Computed values

Within r2SCAN, TiRh3 (space group Pm-3m) (-1.5% uniaxial strain along [001]) (remark: without LO-TO splitting) is found to have a maximum zone-center phonon frequency (no LO-TO splitting) of 225 1/cm. SrGaB2O6 (space group R-3) (+1% biaxial strain in the (0001) plane) was studied in PET-OMat-S (machine-learned potential) (remark: without LO-TO splitting), where its maximum zone-center phonon frequency (no LO-TO splitting) equals 1161 1/cm. Within PET-OMAD-S (machine-learned potential), Zn<sub>3</sub>WN<sub>4</sub> (space group I-42m, #121) (remark: without LO-TO splitting) is found to have a maximum zone-center phonon frequency (no LO-TO splitting) of 880 1/cm. LaO<sub>2</sub> (space group C2/m, #12) was studied in PBEsol (remark: without LO-TO splitting), where its maximum zone-center phonon frequency (no LO-TO splitting) equals 864 1/cm. Within PET-OMat-S (machine-learned potential), Ba<sub>2</sub>Sr<sub>2</sub>Ag (space group P4/mmm, #123) (remark: without LO-TO splitting) is found to have a maximum zone-center phonon frequency (no LO-TO splitting) of 128 1/cm. Within r2SCAN+rVV10, GeSb<sub>2</sub>Te<sub>4</sub> (space group R3m, #160) (+1.5% shear strain between [1-100] and [0001]) (remark: without LO-TO splitting) is found to have a maximum zone-center phonon frequency (no LO-TO splitting) of 186 1/cm. When GeSb2Te4 (alloy, R-3m) is measured, the highest zone-centre phonon is 172.5 cm⁻¹ (film, Raman scattering at 633 nm). Within rVV10, HSbS<sub>2</sub> (space group C2/m, #12) (+2.4% biaxial strain in the (010) plane, other dimensions held) (remark: without LO-TO splitting) is found to have a maximum zone-center phonon frequency (no LO-TO splitting) of 2499 1/cm. Within PBEsol, MnIrCoGe (space group F-43m, #216) (at 12 GPa) (remark: without LO-TO splitting) is found to have a maximum zone-center phonon frequency (no LO-TO splitting) of 274 1/cm.